DFT results

Calculations on B2NP (space group P-6m2) with PBE+D3(BJ) yield a bulk modulus of 90 GPa.
Calculations on trigonal MnPt₂Pd₉ (space group P3̄m1) with SevenNet-l3i5 (machine-learned potential) yield a bulk modulus of 173 GPa.
Calculations on monoclinic MnNi₂CoB₂ (space group Cm) with PET-OMat-S (machine-learned potential) yield a bulk modulus of 218 GPa.
With DFT-PBE, we obtain for defect chalcopyrite ZnGa₂Se₄ a bulk modulus of 37 GPa. When ZnGa2Se4 (defect stannite, I-42m) is measured, the bulk modulus is 47 GPa (powder, 300 K, high-pressure X-ray diffraction).
Calculations on GaAl5P5N (space group Cm) with GFN1-xTB (tight binding) yield a bulk modulus of 71 GPa.
With PET-MAD-S 1.6 (machine-learned potential), we obtain for rhombohedral WRu₁₁ (space group R32) a bulk modulus of 261 GPa.
With DFT-PBEsol, we obtain for tetragonal HfZr₃O₈ (space group P4̄2m) a bulk modulus of 195 GPa.
With DFT (LDA), we obtain for tetragonal ZrSiSe (space group P4/nmm) a bulk modulus of 130 GPa. Measurements on ZrSiSe (P4/nmm) find a bulk modulus of 80 GPa (tetragonal P4/nmm, 298 K, Birch-Murnaghan fit, B0' = 16, high-pressure synchrotron XRD).
With PET-OMat-S (machine-learned potential), we obtain for rhombohedral Ga₄AlP₂As₃ (space group R3m) a bulk modulus of 66 GPa.
Calculations on orthorhombic TaSi (space group Cmmm) with DFT-r2SCAN yield a bulk modulus of 190 GPa.
With PET-MAD-S 1.6 (machine-learned potential), we obtain for monoclinic Sn₄Se₅S₃ (space group Cm) a bulk modulus of 42 GPa.
Calculations on cubic Laves phase ThOs₂ with PET-OMat-S (machine-learned potential) yield a bulk modulus of 204 GPa.